DFT results

## wurtzite InN
PBE+D3(BJ) results
energy of formation: 0.02 eV per atom
lab value: formation enthalpy = -4.8 kcal/mol (298 K)

## monoclinic ZnSnO3 (space group C2/m)
DFT (LDA) results
remark: doubtful: it includes the strain energy of another functional's geometry
energy of formation: -1.85 eV per atom

## trigonal W3SnS7Se (space group P3m1)
DFT (PBEsol) results
remark: doubtful: it includes the strain energy of another functional's geometry
energy of formation: -0.60 eV per atom

## hexagonal NbCo2 (space group P6_3/mmc)
PET-OMat-S (machine-learned potential) results
energy of formation: -0.15 eV per atom
lab value: NbCo2 (Fd-3m): formation enthalpy = -13.7 kcal/mol (298 K)

## orthorhombic Sm2V2Ni3Ge3 (space group Ibam)
DFT (PBE) results
energy of formation: -0.30 eV per atom

## rhombohedral InGa2AlO6 (space group R3)
PBE+D3 results
remark: doubtful: it includes the strain energy of another functional's geometry
energy of formation: -2.07 eV per atom

## rhombohedral InAl3P2Sb2 (space group R3m)
LAK results
remark: doubtful: it includes the strain energy of another functional's geometry
energy of formation: -0.38 eV per atom

## CsCl-type IrGa
rSCAN results
energy of formation: -0.46 eV per atom
lab value: formation enthalpy = -86.6 kJ/mol, or -0.4488 eV/atom (298 K, direct synthesis calorimetry)